DFT results

* In2TeS (Fdd2): HSE06@PBE computed band gap 1.46 eV
* WSeTe, nanosheet: HSE06@PBE electron affinity 3.20 eV
* Ga3AlSb4 (P3m1): MACE-MPA-0 (machine-learned potential) lowest optical phonon at the zone centre (negative if imaginary) 38.93 cm⁻¹
* YbCrMnBi2 (P3m1), +1% biaxial strain parallel to (0001): PET-OMat-S (machine-learned potential) (remark: doubtful: it relaxed to a cell whose proportions differ from the given one's by over 8%) volume 26.7 Å³/atom
* Cu3PS4 (Pmn21), +6.75% shear strain between [100] and [001]: PBE0 computed band gap 2.86 eV
* CuAu-ordered InGaSb2 (P-4m2), +2% uniaxial strain along [110]: GGA-PBEsol (remark: without LO-TO splitting) highest zone-center phonon frequency 198 cm-1
* 1T-HfS2 (P-3m1): PBE+D3(BJ) volume 21.7 Å³/atom
* Lu2TaNbO8 (Immm): GGA-PBEsol formation energy -3.17 eV/atom
* Ti2SiGeO8 (Imm2): GGA-PBEsol mean electron effective mass 1.17 m_e
* ZrTiSi4 (F222), -1.2% axial strain in the [100] direction: GGA-PBE lattice constant a 4.911 Å, lattice constant b 8.527 Å, lattice constant c 8.810 Å, density 4.526 g/cm³, mean distance to the nearest neighbour 2.604 Å, shortest distance from Ti to its first shell of neighbours 2.634 Å
* Ge3SiO8 (C2/m), +2.25% axial strain in the [100] direction: DFT-LDA hole mass (harmonic mean over directions) 1.390 m_e
* CdZnW2O8 (P2), +2% axial strain in the [010] direction: GGA-PBEsol volume 11.9 Å³/atom
* H2SeO4 (P212121): rev-vdW-DF2 computed smallest direct gap 3.267 eV
* GaSe (gallium selenide) (Fm-3m): PBE+D3(BJ) density of states within about 0.2 eV of the Fermi level 0.410 states/eV per atom, mean Fermi velocity 9.864 10⁵ m/s
* NaO3Cl (P21/m): GGA-PBEsol lowest optical phonon at the zone centre (negative if imaginary) 31.59 cm⁻¹, mean electronic relative permittivity 2.465, long-wavelength refractive index (mean over directions) 1.570; vs measured: NaO3Cl (P213): electronic permittivity 2.26 (square of refractive index, labelled sodium D line); NaO3Cl (phase not stated): refractive index 1.513 (cubic)
* HfSiO4 (P-6m2), -1% biaxial strain in the (10-10) plane: SevenNet-0 (machine-learned potential) energy relative to the unstrained cell 1.621 meV/atom, mean in-plane stress, positive in tension -1.100 GPa
* InAlAs2 (P3m1), +1.2% axial strain in the [0001] direction: PET-OMAD-S (machine-learned potential) volume 25.6 Å³/atom
* CuMnV2Te7 (C2): GGA-PBEsol mean distance from the Te site to its first shell of neighbours 2.663 Å
* Hf3S5Te, nanosheet, in-plane strain: +1.5%, biaxial: HSE06@PBE computed band gap 1.96 eV
* MnCoPdNi (Pmm2): GGA-PBE density of states within about 0.2 eV of the Fermi level 0.741 states/eV per atom, mean Fermi velocity 3.014 10⁵ m/s, spin polarisation near the Fermi level -55.75 %, largest spin moment on one atom 3.382 μB
* Ti (titanium) (P6/mmm): EAM (force field) (remark: without LO-TO splitting) highest zone-center phonon frequency 285 cm-1
* Al2SiGeO7 (Cm): MACE-MPA-0+D3(BJ) (machine-learned potential) bulk modulus 169 GPa
* PdAl2Ge2 (P-3m1): PET-OMat-S (machine-learned potential) formation energy -0.14 eV/atom
* BrF3 (Cmc21): rev-vdW-DF2 lattice constant c 6.089 Å, density 3.493 g/cm³, mean distance to the nearest neighbour 1.885 Å; vs measured: a = 5.315, b = 7.305, c = 6.624 Å (diffraction, on the paper's own axes)